Task: estimate the PBE+U result for Tl2Mn3BiO8 (R-3m, #166).
Answer: cell parameter a 6.520 angstrom and unit-cell edge length c 16.43 angstrom

Task: estimate the PBE result for ferroelectric orthorhombic ZrO2 (-0.5% biaxial strain in the (001) plane).
Answer: cell volume per atom 11.6 Å^3/atom
Measurements on unstrained ZrO2 (Pca21) find a volume of 11.28 Å³/atom (diffraction).

Task: estimate the SCAN result for ordered In0.2Al0.8P (R3m, #160) (-2% uniaxial strain along [0001]).
Answer: cell volume per atom 21.1 Å^3/atom

Task: estimate the PET-OMat-S (machine-learned potential) result for ThRu3Si2 (P6/mmm, #191) (+1% biaxial strain in the (11-20) plane).
Answer: cell volume per atom 16.8 Å^3/atom

Q: What does PET-OMAD-S+D3(BJ) (machine-learned potential) give for CdI2-type MgI2 (P-3m1) (+1.6% biaxial strain in the (0001) plane)?
A: The ΔE vs. the undeformed cell is 2.809 meV atom⁻¹ and the mean in-plane stress (negative in compression) is 0.876 GPa.

Q: What does PBE give for ordered W0.5Mo0.5Co (Cmmm, #65) (on the lattice of TaMoCo2)?
A: The computed band gap is 0.00 eV.

Task: estimate the PET-OMat-S (machine-learned potential) result for CuCoSe2 (P3m1) (remark: not the ground state).
Answer: c44 7.92 GPa, Poisson's ratio (Hill) 0.417, longitudinal acoustic velocity (polycrystalline average) 3.492 km s⁻¹, v_t (polycrystal) 1.314 km s⁻¹ and Debye temperature from elastic constants 163.3 K

Task: estimate the r2SCAN result for spinel MgSc2S4 (started as I41/amd).
Answer: cell parameter a 10.66 angstrom, calculated density 2.656 g/cm3, average nearest-neighbor distance ⟨d_NN⟩ 2.488 angstrom and min. NN distance for Sc 2.588 angstrom
In the lab, MgSc2S4 (Fd-3m) shows a = 10.627 Å (diffraction).

Task: estimate the HSE06@PBE result for ordered Ge0.1Si0.9 (I-4, #82).
Answer: computed band gap 1.15 eV

Task: estimate the PBEsol result for LiNbO3 (P2_1/c, #14) (-1.5% uniaxial strain along [100]).
Answer: cell parameter a 6.106 angstrom, length of lattice vector b 8.227 angstrom, unit-cell edge length c 9.441 angstrom, calculated density 4.141 g/cm3, average nearest-neighbor distance ⟨d_NN⟩ 1.901 angstrom and shortest center-to-vertex distance in the Li coordination polyhedron 1.894 angstrom
In the lab, unstrained LiNbO3 (trigonal, R3c) shows a density of 4.64 g/cm³ (X-ray density).

Q: What does PBE+D3(BJ) give for W4S5Se3 (P3m1) (-3% biaxial strain in the (0001) plane)?
A: The perpendicular strain ε_⊥ along the (0001) normal is 1.064 %.

Task: estimate the revPBE result for ordered Nb0.4Ta0.6C (R3m, #160).
Answer: enthalpy of formation -0.15 eV per atom

Task: estimate the LDA result for ZnZr2 (I4/mmm) (remark: without LO-TO splitting).
Answer: highest optical phonon frequency at Γ 190 cm⁻¹

Q: What does PBEsol give for Ba2TiTaO6 (P4/mmm, #123) (-1% biaxial strain in the (110) plane) (remark: doubtful)?
A: The ΔE vs. the undeformed cell is 3.299 meV atom⁻¹.

Task: estimate the PBEsol result for SrCaCd4Sb4 (P-3m1) (+0.5% biaxial strain in the (0001) plane).
Answer: perpendicular strain ε_⊥ along the (0001) normal -0.387 %

Q: What does PBE give for MoCoB (Pnma, #62) (-1% biaxial strain in the (010) plane)?
A: The cell parameter a is 5.682 angstrom, the length of lattice vector b is 3.270 angstrom, the unit-cell edge length c is 6.540 angstrom, the calculated density is 9.055 g/cm3, the average nearest-neighbor distance ⟨d_NN⟩ is 2.181 angstrom and the shortest center-to-vertex distance in the B coordination polyhedron is 2.082 angstrom.
In experiments on MoCoB (Pnma), a = 5.767, b = 3.251, c = 6.649 Å (diffraction, on the paper's own axes).

Q: What does r2SCAN give for ordered Ga0.5Al0.5As (P3m1, #156)?
A: The reciprocal of the direction-averaged inverse hole effective mass is 0.227 m_0.

Task: estimate the revPBE+D3(BJ) result for theta-Al2O3 (C2/m) (+2% biaxial strain in the (001) plane).
Answer: cell volume per atom 9.6 Å^3/atom
When unstrained Al2O3 (C2/m) is measured, the volume is 9.37 Å³/atom (diffraction).

Q: What does PBE give for GeTiCSn (Pmm2, #25) (on the lattice of GePbCSn)?
A: The average nearest-neighbor distance ⟨d_NN⟩ is 2.397 angstrom and the mean distance between the titanium site and the 2 closest atoms is 2.215 angstrom.

Task: estimate the PBE result for PbSrTi2O6 (P4/mmm, #123) (at 5 GPa).
Answer: computed band gap 1.54 eV
Measurements on Pb0.5Sr0.5TiO3 (alloy) find an optical gap of 3.55 eV (film).

Q: What does PBE give for Mo3Cr3C4 (Amm2, #38)?
A: The cell parameter a is 2.916 angstrom, the length of lattice vector b is 8.228 angstrom and the unit-cell edge length c is 8.232 angstrom.

Q: What does SevenNet-0 (machine-learned potential) give for a two-dimensional crystal of VSe2 (+2.4% biaxial strain in its plane) (remark: not the ground state)?
A: The ΔE vs. the undeformed cell is 4.965 meV atom⁻¹ and the mean in-plane stress (σ_xx + σ_yy)/2 (negative in compression) is 0.999 N/m.

Task: estimate the SevenNet-l3i5 (machine-learned potential) result for anatase TiO2 (I41/amd) (-2% biaxial strain in the (100) plane).
Answer: cell volume per atom 11.5 Å^3/atom
Experiment gives unstrained TiO2 (I41/amd) a volume of 11.37 Å³/atom (298 K, diffraction).

Task: estimate the PBEsol result for Sn5C3Ge2 (R3m, #160).
Answer: calculated density 6.383 g/cm3, average nearest-neighbor distance ⟨d_NN⟩ 2.358 angstrom, cell parameter a 3.541 angstrom, unit-cell edge length c 55.69 angstrom and average distance from the Sn site to its first coordination shell 2.691 angstrom